DFT results

compound  space group  case  experiment  theory  result
SbB3N4  P-6m2  -  -  LDA  density of states within about 0.2 eV of the Fermi level 0.298 states/eV per atom
tetragonal Be2RuPt  No. 123  [100]–[001] shear strain: +2.4%  -  PET-OMAD-S (machine-learned potential)  lowest optical phonon at the zone centre (negative if imaginary) 110.2 cm⁻¹
orthorhombic CdZn3Se4  No. 25  (100) biaxial strain, ε = +3.6%  CdZn3Se4 (alloy, F-43m): band gap = 2.46 eV (film, 15 K, photoluminescence)  HSE06@PBE  calculated band gap 1.35 eV
orthorhombic HgTiO2Cl2  No. 25  -  -  vdW-DF-cx  volume 18.5 Å³ per atom
cubic SrF2  -  -  -  HSE06@PBE  calculated band gap 9.13 eV
orthorhombic CaCdZn2O4  No. 38  (010) biaxial strain, ε = -1.5%  -  HSE06  calculated smallest direct gap 2.361 eV
Sn4Ge2Se3Te3  P2/m  at 4 GPa  -  PBEsol  volume 25.2 Å³ per atom
triclinic CuSnF6  No. 2  -  -  HSEsol  net moment 0.12 μB per atom